formula  space group  experiment  functional  formation energy from the elements [eV atom⁻¹]
tetragonal Ge2LaRh2  I4/mmm  -  r2SCAN  -1.0
orthorhombic Ca2PtY  Pnma  -  PBE  -0.6
Ir3Pt  Pm-3m  -  r2SCAN  0.1
TiSe3  P21/m  -  vdW-DF-cx  -0.9
tetragonal BaHSbYb  P4/nmm  -  r2SCAN+rVV10  -1.1
Na2AlH5  C2/c  -  r2SCAN  -0.2
orthorhombic CuI3TeZn2  Pmm2  -  HSE06+D3  -0.5
triclinic CdLi3O5Ta  P-1  -  r2SCAN+rVV10  -2.4
rhombohedral Ni3S2  -  formation enthalpy -216.3 kJ/mol (heazlewoodite, 298.15 K)  PBE  -0.4
monoclinic Cl2O8Pb3V2  P2/c  -  r2SCAN+rVV10  -1.9
L12 ScAl3  Pm-3m  formation enthalpy -0.451 eV/atom (L12 ordered cubic, 300 K)  r2SCAN+rVV10  -0.5
defect chalcopyrite Al2HgTe4  -  -  vdW-DF3-opt2  -0.4
cubic OsSi  Pm-3m  OsSi (P213): formation enthalpy -65.2 kJ/mol, or -0.338 eV/atom (298 K)  r2SCAN  -0.3
tetragonal BaNi2Si2  I4/mmm  -  r2SCAN+rVV10  -0.5
ThCr2Si2-type As2LaNi2  -  -  r2SCAN  -0.9
hexagonal Cl3TlZn  P63/mmc  -  r2SCAN+rVV10  -1.3
CdSnF6  R-3  -  r2SCAN  -2.6
α-Li2O  -  formation enthalpy -590.8 kJ/mol  r2SCAN  -2.0
CsRbPtGe  Ama2  -  r2SCAN+rVV10  -0.2
monoclinic Br6CdCs2  P2/m  -  r2SCAN+rVV10  -1.3
tetradymite-type Hf2PTe2  -  -  r2SCAN  -1.2
hexagonal AsBaPd  P63/mmc  -  r2SCAN  -1.1
orthorhombic AgAuPd  Imm2  -  r2SCAN  -0.1
orthorhombic SiTe6Zn4  C222  -  r2SCAN+rVV10  -0.4